Sc₂CH₂ in I-4m2, no. 119 / PBEsol (remark: without LO-TO splitting) / highest zone-center phonon 1656 cm-1
Ge₃Si₂Sn in P3m1, no. 156 / PBE (remark: without LO-TO splitting) / highest zone-center phonon 381 cm-1
C₂Na₂Pd in P-3m1, no. 164 / LDA (remark: without LO-TO splitting) / highest zone-center phonon 1895 cm-1 [experimental value: highest zone-centre phonon 1862 cm⁻¹ (powder, Raman)]
LaLuO₆Sc₂ in R32, no. 155 / MACE-MPA-0 (machine-learned potential) (remark: without LO-TO splitting) / highest zone-center phonon 662 cm-1
Al₂SSe in P-6m2, no. 187, under biaxial strain of +2.4% in the (0001) plane, other dimensions fixed / PBE+D3(BJ) (remark: without LO-TO splitting) / highest zone-center phonon 467 cm-1
Ge₃Ir₃PtSi in Pm, no. 6 / SevenNet-l3i5 (machine-learned potential) (remark: without LO-TO splitting) / highest zone-center phonon 344 cm-1
CdCrO4 in I41/amd / PBEsol (remark: without LO-TO splitting) / highest zone-center phonon 927 cm-1
In₄N₈Sc₃Y in P3m1, no. 156 / PET-OMat-S (machine-learned potential) (remark: without LO-TO splitting) / highest zone-center phonon 626 cm-1
CsCl-type LaZn in Pm-3m, -1% biaxial strain in the (111) plane / LDA (remark: without LO-TO splitting) / highest zone-center phonon 124 cm-1
Al₂Ga₂PSb₃ in Pm, no. 6, (001) in-plane biaxial strain of +2.25% / MACE-MPA-0+D3(BJ) (machine-learned potential) (remark: without LO-TO splitting) / highest zone-center phonon 388 cm-1
2H-SiC in P63mc, -1.5% uniaxial strain along [0001] / non-SCC DFTB (tight binding) (remark: without LO-TO splitting) / highest zone-center phonon 861 cm-1 [experimental value: unstrained SiC (3C (zinc blende), F-43m): highest zone-centre phonon 797.5 cm⁻¹ (292 K, FTIR reflectance)]
SiSn in Fm-3m, -0.75% biaxial strain in the (001) plane / MACE-MPA-0 (machine-learned potential) (remark: without LO-TO splitting) / highest zone-center phonon 187 cm-1